ordered In0.6Al0.4As (R3m, No. 160) was studied in DFT (PBEsol), where its cell volume per atom equals 26.0 Å³/atom.

Ni7Si (Fm-3m) (+1.2% uniaxial strain along [111]) was studied in SevenNet-l3i5 (machine-learned potential), where its cell volume per atom equals 10.8 Å³/atom.

Within r2SCAN+SOC, VWB4 (Pmmm, No. 47) (uniaxially strained by -1% along [100]) is found to have a cell volume per atom of 8.2 Å³/atom.

Within DFT-LDA, GeSe2 (germanium diselenide) (I-42d, No. 122) (at a pressure of 4 GPa) is found to have a cell volume per atom of 22.4 Å³/atom.

Within HSE12s, A15 Nb3Pt is found to have a cell volume per atom of 17.1 Å³/atom. Experimentally, it has a volume of 17.16 Å³/atom (diffraction).

Hf2TaW6 (C2/m, No. 12) was studied in r2SCAN meta-GGA, where its cell volume per atom equals 17.0 Å³/atom.

V6NiP (Pm-3, No. 200) was studied in PET-OMat-S (machine-learned potential), where its cell volume per atom equals 12.5 Å³/atom.

2H-NbSe2 (P63/mmc) was studied in GFN1-xTB (tight binding) (remark: doubtful: a label or description may not fit the structure that was computed), where its cell volume per atom equals 17.8 Å³/atom. In the lab, NbSe2 (P63/mmc) shows a volume of 21.44 Å³/atom (diffraction).

Within rev-vdW-DF2, TaW7 (Cmmm, No. 65) is found to have a cell volume per atom of 16.1 Å³/atom.

Cr3Ru4Zn (R-3m, No. 166) was studied in PET-OMat-S (machine-learned potential), where its cell volume per atom equals 13.3 Å³/atom.

Within DFT (PBEsol), Ag3GeF7 (R3m, No. 160) (uniaxially strained by -3% along [11-20]) is found to have a cell volume per atom of 12.9 Å³/atom.

AlBrI2 (P-1) was studied in BEEF-vdW, where its cell volume per atom equals 46.0 Å³/atom.

Within DFT (PBEsol), NbAsP (P2/c) is found to have a cell volume per atom of 16.7 Å³/atom.

Sr2CuO2Cl2 (I4/mmm) (+3% uniaxial strain along [110]) was studied in DFT-LDA, where its cell volume per atom equals 16.6 Å³/atom. As measured, unstrained Sr2CuO2Cl2 (I4/mmm) has a volume of 17.63 Å³/atom (diffraction).

Within MACE-MPA-0 (machine-learned potential), Mn3Si (Fm-3m) is found to have a cell volume per atom of 10.9 Å³/atom. In experiments on it, the volume is 11.71 Å³/atom (diffraction).

CuPtPd4Au2 (I4/mmm, No. 139) was studied in r2SCAN meta-GGA, where its cell volume per atom equals 15.2 Å³/atom.

Within r2SCAN meta-GGA, Ta2Nb2SiC2 (R3m) (R3m order with 29% unlike pairs) is found to have a cell volume per atom of 14.0 Å³/atom.

Within DFT (PBEsol), Cd4Hg2SeTe5 (Cm) is found to have a cell volume per atom of 33.4 Å³/atom.

ordered Hf0.2Ti0.8N (I4/mmm, No. 139) (uniaxially strained by +0.75% along [110]) was studied in PET-MAD-S 1.6 (machine-learned potential), where its cell volume per atom equals 10.1 Å³/atom.

rhombohedral double perovskite Ba2BiTaO6 (at a pressure of 6 GPa) was studied in PET-OMat-S (machine-learned potential), where its cell volume per atom equals 15.5 Å³/atom.

Within DFT-LDA, SrAg2Pt (Cmcm, No. 63) is found to have a cell volume per atom of 20.6 Å³/atom.

Within r2SCAN meta-GGA, MgSr (Pm-3m) is found to have a cell volume per atom of 37.0 Å³/atom.

Within PET-OMAD-S (machine-learned potential), Ti8Rh (I4/mmm) (at 12 GPa) is found to have a cell volume per atom of 14.4 Å³/atom.

B2 IrAl (Pm-3m) (at 4 GPa) was studied in revTPSS, where its cell volume per atom equals 13.2 Å³/atom.

Within r2SCAN meta-GGA, Mn5Cu (Cmmm) is found to have a cell volume per atom of 14.0 Å³/atom.

vacancy-ordered double perovskite Cs2TeBr6 (Fm-3m) (-0.75% uniaxial strain along [001]) was studied in DFT (PBEsol), where its cell volume per atom equals 35.6 Å³/atom. When unstrained Cs2TeBr6 (Fm-3m) is measured, the volume is 35.85 Å³/atom (diffraction).

hexagonal SrNiO3 (P63/mmc) (+2.4% biaxial strain in the (11-20) plane) was studied in r2SCAN meta-GGA, where its cell volume per atom equals 12.3 Å³/atom.

Within r2SCAN+SOC, RhPtAgAl (F-43m) (at 10 GPa) is found to have a cell volume per atom of 14.4 Å³/atom.

Within PET-OMat-S (machine-learned potential), ZrCr3Al2C2 (P3m1) is found to have a cell volume per atom of 12.6 Å³/atom.

Within HSE06 hybrid DFT, LiYbTe2 (Fd-3m, No. 227) is found to have a cell volume per atom of 27.6 Å³/atom.

Within DFT-LDA, Pb3HgSSe3 (Cm, No. 8) is found to have a cell volume per atom of 26.2 Å³/atom.

ThSi2-type yttrium disilicide (under biaxial strain of +3.6% in the (001) plane) was studied in r2SCAN meta-GGA, where its cell volume per atom equals 19.3 Å³/atom. Experimentally, unstrained YSi2 (P6/mmm) has a volume of 17.53 Å³/atom (diffraction).